Calculated properties

Compound; Space group; Case; Functional; Remark; V/N [Å³ per atom]; experimental value
WC-type RuB; -; -; GGA-PBEsol; -; 10; -
CuSi2; Fm-3m; -; PET-OMat-S (machine-learned potential); -; 15; -
rhombohedral In2Al5P5Sb2; R3m; uniaxial strain ε = +3% along [11-20]; r²SCAN; -; 25; -
cubic Cs2UI6; Fm-3m; -; MS-B86bl; -; 58; -
orthorhombic LuScMn4C4; F222; biaxial ε∥ = +3.6%, (001) plane; HSE; -; 11; -
tetragonal Pb4MnSe2Te3; I4mm; biaxial ε∥ = +2.4%, (001) plane; HSE; not the ground state; 32; -
Y6ScGaN8; P2/m; -1.5% biaxial strain in the (001) plane; GGA-PBEsol; -; 13; -
triclinic C18H14O2S2; P-1; 4 GPa; HSE06+D3(BJ); -; 9; C18H14O2S2 (P-1) at ambient pressure: volume = 10.94 Å³/atom (293 K, diffraction)
trigonal AgAuCu3In; P-3m1; ordered P-3m1 structure with 0% unlike-atom pairs; r²SCAN; -; 15; -
monoclinic AlAu7; P2/m; -; SevenNet-0 (machine-learned potential); -; 18; -
rhombohedral SiGe4; R-3m; biaxial ε∥ = -2%, (11-20) plane; r²SCAN; -; 22; -
tetragonal Ag2Li2TiS4; I-42m; uniaxial strain ε = -2% along [001]; GGA-PBEsol; -; 20; -
Ca2HfTiO6; P4/mbm; -; GGA-PBEsol; -; 12; -
orthorhombic HfZrSe10; Amm2; biaxial ε∥ = -3.6%, (001) plane; r2SCAN+rVV10; -; 25; -
hexagonal HfMnC; P-62m; biaxial ε∥ = -2.4%, (0001) plane; r²SCAN; -; 11; -
trigonal RbCuGaF6; P312; -; r²SCAN; -; 16; -